Simulation summary

- Ti3TcZn2 (#164): r²SCAN average volume per atom 15.1 Å3/atom
- TiPo (#194): r²SCAN average volume per atom 26.2 Å3/atom; vs lab value: volume = 22.66 Å³/atom (diffraction)
- perovskite YRuO3: HSE average volume per atom 11.4 Å3/atom
- Nb8Mo7SbO32 (#69): r2SCAN+U average volume per atom 12.1 Å3/atom
- MgZn7Ta8O28 (#5): r2SCANh average volume per atom 12.8 Å3/atom
- Y2Cu2Ag (#127): r2SCAN+rVV10 average volume per atom 20.0 Å3/atom
- Ba2Mg7 (#166): r2SCAN+rVV10 average volume per atom 30.6 Å3/atom
- W2B (ditungsten boride) (#140): GGA-PBEsol average volume per atom 12.1 Å3/atom; vs lab value: volume = 12.26 Å³/atom (diffraction)
- YHf3N4 (#221): r2SCAN+rVV10 average volume per atom 12.1 Å3/atom
- BaAgScTe3 (#63): r2SCANh average volume per atom 30.9 Å3/atom
- α-molybdenum trioxide: r2SCAN+U average volume per atom 13.0 Å3/atom; vs lab value: volume = 12.69 Å³/atom (diffraction)
- La2Ir5B4 (#69): r²SCAN average volume per atom 14.5 Å3/atom
- Zr2Be2Zn (#127): r²SCAN average volume per atom 15.4 Å3/atom
- Sr8Cu4Mn6O15S4 (C2/m): r2SCAN+rVV10 average volume per atom 13.8 Å3/atom
- Nb3GaN (#63): r2SCANh average volume per atom 14.4 Å3/atom
- Ta3In (#123): r²SCAN average volume per atom 18.7 Å3/atom
- Cu2ZnSnSe2S2 (Fmm2): r²SCAN average volume per atom 21.4 Å3/atom
- Y7ScCr8Te8O48 (#2): r2SCAN+U average volume per atom 12.1 Å3/atom
- gadolinite-(Y) (Y2Be2FeSi2O10): r²SCAN average volume per atom 10.4 Å3/atom
- Ca2SnS4 (#62): r²SCAN average volume per atom 26.8 Å3/atom
- full-Heusler Ru2TiGe: r2SCAN+rVV10 average volume per atom 13.7 Å3/atom
- Dy3Cd5 (#65): r²SCAN average volume per atom 24.4 Å3/atom
- Pt4Au5 (#139): r²SCAN average volume per atom 16.4 Å3/atom
- Sc6Cu2In (Immm): r²SCAN average volume per atom 21.2 Å3/atom